Computed values

CrB-type YSi, Pt dopant on an Y site (Pt_Y), Pt doping level: 25% | v2-sregTM | electronic DOS in a window of about ±0.4 eV centered on the Fermi energy 0.543 states/eV per atom
Al5 Ta1 Ti4(1 0 1) surface (P4/mmm), 8.3 Å slab | r2SCAN+SOC | work function 3.74 eV
Ru4 Ta5 W1(1 1 0) surface (P4/mmm), 9.0 Å slab | DFT-PBEsol | electronic DOS in a window of about ±0.2 eV centered on the Fermi energy 0.695 states/eV per atom
O7 P1 Sn2 Sr4 (Cm), two dopants in close proximity | r2SCAN+D3(BJ) | E(pair) − E(isolated defects) -4.218 eV
Li2SeI6 (R-3), sheet, 3 layers | PBEsol+D3(BJ) | E_vac − E_VBM 6.15 eV
Cd4 Hg2 S1 Se1 Te4 (C222) | SG4 | volume 31.6 Å³ per atom
ordered ScOCl0.5Br0.5 (Pmm2) | HSE06+D3 | theoretical lowest direct bandgap 5.015 eV
Nb3 V2 W3 (Cmmm) | DFT-HSE06 | volume 15.9 Å³ per atom
Mg1 O4 W1 (I41/a) | DFT-PBEsol | static ε_r 21.6; vs lab value: Mg1 O4 W1 (P2/c): static permittivity = 18 (298 K, component eps11, 5-500 kHz)
VRh (P4/mmm) | MS-B86bl | volume 13.4 Å³ per atom; vs lab value: volume = 13.58 Å³/atom (diffraction)
ordered In0.5Ga1.5NAs (P3m1) | DFT-r2SCAN | bulk modulus 91 GPa
O3 Sn1 Sr1 (R-3c), Si dopant on a Sn site (Si_Sn), site fraction 1/8 | MACE-MPA-0 (machine-learned potential) | substitution energy -1.97 eV
In1 Mg3 Rh3 (R-3m), Co dopant on a Rh site (Co_Rh), Co doping level: 16.7% | DFT-HSE06 | electronic DOS in a window of about ±0.4 eV centered on the Fermi energy 0.261 states/eV per atom
Al1 Na1 Se2 (C2/m) | TM (remark: doubtful) | hole effective mass (harmonic mean over directions) 1.659 m₀
Mg4 Sb1 Sn1 (P4/mmm), neutral vacant Sb site (Va_Sb), 48-atom supercell | DFT-HSE06 (remark: doubtful) | electronic DOS in a window of about ±0.4 eV centered on the Fermi energy 0.284 states/eV per atom
Bi1 In2 O5(1 1 0) surface (C2/c), 10.0 Å slab | DFT-r2SCAN (remark: doubtful: the cells may differ in a second way, such as a distortion that only some of them made, so their differences needn't come from the stated change) | surface energy σ 1.13 J/m^2
FeSi-type TcSi | OFR2 | electronic DOS in a window of about ±0.4 eV centered on the Fermi energy 0.692 states/eV per atom
Br6 Cd1 Sb1 Tl1(11-20) surface (P312), 14.3 Å slab | DFT-r2SCAN | E_vac − E_VBM 6.71 eV
Bi5 In1 Mg6(0 1 0) surface (P-1), 13.1 Å slab | DFT-r2SCAN (remark: doubtful: the gap is so narrow that the bands may be crossed or inverted) | theoretical lowest direct bandgap 0.368 eV
rhombohedral BaBiO3 (R-3), Re dopant on a Bi site (Re_Bi) (site 1 of 2), site fraction 1/6 | optB88-vdW (remark: doubtful: it includes the strain energy of another functional's geometry) | substitution energy -3.67 eV
Fe2AgS3 (Cmce) | vdW-DF | electronic DOS in a window of about ±0.4 eV centered on the Fermi energy 0.797 states/eV per atom
Ti2TaSi5Ge (P1) | r2SCAN+D3(BJ) | electronic DOS in a window of about ±0.4 eV centered on the Fermi energy 0.288 states/eV per atom | mixing enthalpy with respect to C222 Ti2TaGe6 and C222 Ti2TaSi6 10.52 meV atom⁻¹
KNaPH (P3m1), Ba substituting for K, 1 in 18 | DFT-HSE06 (remark: doubtful) | net μ_spin per cell 1 μ_B
H4CuBO4Cl (P4/n), neutral Cu vacancy, 44-atom cell | DFT-r2SCAN | mean outward relaxation of the nearest neighbours around the defect -0.128 Å | largest atomic shift in the host crystal 1.012 Å